Calculated properties

r2SCAN meta-GGA gives GdC$_2$ (gadolinium dicarbide) (I4/mmm) a cohesive energy (E$_c$) of 6.73 eV/atom.
GGA-PBEsol predicts that HgF (mercurous fluoride) (I4/mmm) has a lattice parameter along the a axis of 3.679 Å and a c-axis lattice parameter of 10.879 Å. Experimentally, it has a = 3.67, c = 10.9 Å (D3_1 type).
GGA-PBEsol predicts that Ni$_3$TeO$_6$ (nickel orthotellurate) (R3) has a ΔE$_f$ of -0.84 eV/atom. In the lab, it shows a formation enthalpy of -1265 kJ/mol (powder, 298 K, transpiration vapour pressure).
HSEsol predicts that HoPt3 (Pm-3m) has a lattice parameter along the a axis of 4.031 Å. In experiments on it, a = 4.058 Å (ordered Cu3Au type).